CdCl2-type NiI2 in R-3m; rev-vdW-DF2 (remark: not the ground state; without LO-TO splitting); top zone-centre optical mode 161 cm⁻¹
hexagonal Mo3ReS8 in No. 187, under 1.5 GPa; rev-vdW-DF2; DOS within ~0.4 eV of E$_{F}$ 0.247 states/eV per atom
rock-salt CaSe in Fm-3m, +1.2% uniaxial strain along [111]; PET-MAD-S 1.6 (machine-learned potential); E$_{strain}$ 0.848 meV per atom; uniaxial tensile stress (negative in compression) 0.878 GPa
ordered GeS$_{0.5}$Se$_{0.5}$ in Pmn2$_{1}$, No. 31; HSE06@PBE; theoretical band-gap energy 1.3 eV; vs experiment: GeS0.5Se0.5 (alloy, Pnma): band gap 1.38 eV (polarised absorption and photoreflectance)
Re2MoO9 in P4/mmm, +4.5% biaxial strain in the (110) plane, other dimensions held; PET-OMat-S (machine-learned potential); E$_{strain}$ 75.77 meV per atom; average in-plane stress (σ$_{xx}$ + σ$_{yy}$)/2 (tensile > 0) 15.10 GPa
Tm$_{5}$DyMn$_{6}$Si$_{6}$ in Imm2, No. 44; DFT (PBE); ΔE$_{f}$ -0.5 eV atom⁻¹
ordered CdS$_{0.5}$Se$_{0.25}$Te$_{0.25}$ in Cm, No. 8, uniaxial strain ε = +3% along [010]; SevenNet-0 (machine-learned potential); E$_{strain}$ 2.612 meV per atom; uniaxial tensile stress (negative in compression) 0.946 GPa
SnO in Pmn21; DFT-LDA (remark: doubtful: it includes the strain energy of another functional's geometry); energy relative to the Cmc21 phase -37.51 meV per atom
MnI$_{2}$ in P$\bar{3}$m1, No. 164, at 8 GPa; r2SCAN meta-GGA (remark: not the ground state); theoretical band-gap energy 1.1 eV; vs experiment: MnI2 (P-3m1): band gap 4.4 eV (film, 1 layer, scanning tunnelling microscopy and spectroscopy)
alpha-GeSe in Pnma, No. 62; rVV10; Voigt–Reuss–Hill shear modulus 14.58 GPa; Young's modulus (Voigt–Reuss–Hill average) 37.27 GPa; Voigt-Reuss-Hill Poisson ratio ν$_{VRH}$ 0.278
SnSSe in P2$_{1}$/m, No. 11; DFT-LDA; mean atomic volume 23 Å³/atom
GePb$_{2}$ in P$\bar{3}$m1, No. 164; PET-OMat-S (machine-learned potential); ΔE$_{f}$ 0.3 eV atom⁻¹